Q: What does hybrid DFT (HSE06) give for InNb$_3$ in P4/mmm?
A: The average volume per atom is 18.7 Å³ per atom.
Experimentally, InNb3 (Pm-3n) has a volume of 18.64 Å³/atom (diffraction).

Task: estimate the hybrid DFT (HSE06) result for the (110) surface plane of Ru$_2$MoHf$_3$ in P4/mmm (11.4 Å thick).
Answer: work function 4.30 eV

Q: What does mBEEF give for scandium-site zirconium (14-fold site) in ZnNiPt$_2$Sc$_4$ in R-3m (1 of 16 replaced) (remark: doubtful: it includes the strain energy of another functional's geometry)?
A: The substitution energy is 0.46 eV.

Q: What does DFT (r2SCAN) give for ordered Ba$_{0.75}$Sr$_{0.25}$PtIn$_2$ in Cm?
A: The density of states within about 0.4 eV of the Fermi energy is 0.406 states/eV per atom.

Q: What does DFT-PBEsol give for a neutral B interstitial in V15Al in Pm-3m (32-atom cell, V-rich)?
A: The ΔE$_f$ is 0.54 eV.

Task: estimate the MACE-MPA-0 (machine-learned potential) result for AlYLaMg in F-43m.
Answer: average volume per atom 27.0 Å³ per atom

Q: What does HISS give for Zn$_3$Ag$_4$ in I4/mmm (remark: doubtful)?
A: The density of states within about 0.4 eV of the Fermi energy is 0.244 states/eV per atom.

Task: estimate the MACE-MPA-0 (machine-learned potential) result for Al$_4$NiPtIr$_2$ in P4mm.
Answer: bulk modulus B 219 GPa

Q: What does MS-PBEl give for the (001) surface plane of Ni$_3$Si$_4$ in C2/m (17.9 Å thick)?
A: The work function is 4.37 eV.

Q: What does DFT-PBEsol give for the (001) surface plane of WK$_3$S$_4$ in I-43m (7.6 Å thick)?
A: The work function is 3.20 eV.

Q: What does hybrid DFT (HSE06) give for Sn substituting for Ir in L10 VIr in P4/mmm (1 in 16)?
A: The density of states within about 0.4 eV of the Fermi energy is 0.555 states/eV per atom.

Task: estimate the DFT (r2SCAN) result for the (010) surface plane of ordered Si$_{0.5}$Ge$_{0.25}$Sn$_{0.25}$ in Fmm2 (9.7 Å thick hydrogen-passivated film).
Answer: distance between the slab's top and bottom atomic planes, not counting H 8.381 Å and shortest distance between non-H atoms 2.389 Å

Task: estimate the DFT (r2SCAN) result for Mn2FeGe in F-43m.
Answer: total magnetic moment per atom 2.03 μB/atom

Task: estimate the DFT (r2SCAN) result for a neutral Sb-on-In antisite (site 5 of 6) in In6AlAs2Sb5 in Cm (42-atom cell, from the pure elements).
Answer: ΔE$_f$ 1.73 eV

Q: What does hybrid DFT (HSE06) give for BaIrNiZn in R3m?
A: The density of states within about 0.2 eV of the Fermi energy is 0.427 states/eV per atom and the average electron speed at the Fermi level is 5.133 10⁵ m/s.

Q: What does r²SCAN+rVV10 give for the (110) surface plane of AgRbC$_2$ in P4/mmm (18.9 Å thick)?
A: The E$_{vac}$ − E$_{VBM}$ is 5.07 eV.

Task: estimate the DFT-PBEsol result for a neutral Pt-on-Cu antisite (site 1 of 3) in Sc6PtCu5 in Cmmm (36-atom cell, from the pure elements).
Answer: ΔE$_f$ -1.97 eV

Q: What does hybrid DFT (HSE06) give for a neutral As-on-Sb antisite (site 1 of 3) in In3AlAsSb3 in P3m1 (32-atom cell, from the pure elements) (remark: doubtful: it includes the strain energy of another functional's geometry)?
A: The ΔE$_f$ is -0.27 eV.

Task: estimate the DFT-PBEsol result for MgHfO$_3$ (magnesium hafnate) in R-3.
Answer: E$_f$ -3.26 eV/atom

Task: estimate the DFT (r2SCAN) result for the (10-10) surface plane of GaAuPd$_2$Sc$_4$ in R-3m (6.7 Å thick).
Answer: E$_{surf}$ 1.42 J/m2

Task: estimate the hybrid DFT (HSE06) result for the (100) surface plane of BiAgSF$_2$ in Cmcm (3.8 Å thick).
Answer: CBM depth below vacuum 2.77 eV

Task: estimate the vdW-DF3-opt2 result for an atomically thin sheet of Hf$_3$S$_4$SeTe in Cm (2-layer) (remark: doubtful).
Answer: CBM depth below vacuum 5.25 eV

Q: What does HSE12 give for the (110) surface plane of beta-platinic oxide in Pnnm (9.5 Å thick)?
A: The work function is 7.73 eV.

Task: estimate the HISS result for a slab model of the (110) surface of InSb (indium monoantimonide) (≈8 Å thick, Sb → As substitution at the outermost Sb sites) (remark: doubtful: this k-mesh is coarse for a metal).
Answer: work function 5.05 eV

Q: What does DFT (r2SCAN) give for Ag$_3$Rh$_2$Mg$_4$ in P-3m1?
A: The unit-cell parameter a is 4.455 Å, the c lattice constant is 8.502 Å, the D$_{calc}$ is 7.120 g cm⁻³, the mean NN distance is 2.731 Å and the minimum nearest-neighbour distance is 2.718 Å.

Q: What does hybrid DFT (HSE06) give for V substituting for Ti in BaAg2TiF8 in P2/m (1 in 4)?
A: The theoretical widest DOS gap near the Fermi level E$_F$ is 3.196 eV, the theoretical occupied-unoccupied gap is 3.196 eV, the net magnetic moment of the simulation cell (spin only) is 1 μB and the maximum local spin moment is 0.829 μB.

Q: What does HSE12s give for zinc-site nickel in zinc-blende ZnS in F-43m (1 of 16 replaced) (remark: doubtful)?
A: The theoretical widest DOS gap near the Fermi level E$_F$ is 1.617 eV.
Experimentally, undoped ZnS (zinc blende, F-43m) has a band gap of 3.68 eV (direct, bulk).

Q: What does MACE-MPA-0 (machine-learned potential) give for Al$_5$NiFe$_4$ in P4/mmm?
A: The C44 is 138.0 GPa, the Poisson's ratio (Voigt–Reuss–Hill average) is 0.246, the longitudinal sound velocity v$_l$ (polycrystalline) is 6.856 km/s, the polycrystalline transverse sound velocity is 3.978 km/s and the Debye temperature derived from elastic moduli is 578.7 K.

Q: What does WC give for the (100) surface plane of Pd$_7$Sc$_3$ in C2/m (7.0 Å thick)?
A: The work function is 3.38 eV.

Task: estimate the DFT-PBEsol result for the (001) surface of TaIr in Pmma (14.4 Å film).
Answer: density of states within about 0.4 eV of the Fermi energy 0.841 states/eV per atom

Q: What does N12 give for the (001) surface of ScPd4Au5 in P-1 (6.1 Å film)?
A: The work function is 4.72 eV.

Task: estimate the DFT-PBEsol result for a neutral sulfur vacancy in Sc$_4$SeS$_2$ in R-3m (28 atoms per supercell).
Answer: density of states within about 0.4 eV of the Fermi energy 0.673 states/eV per atom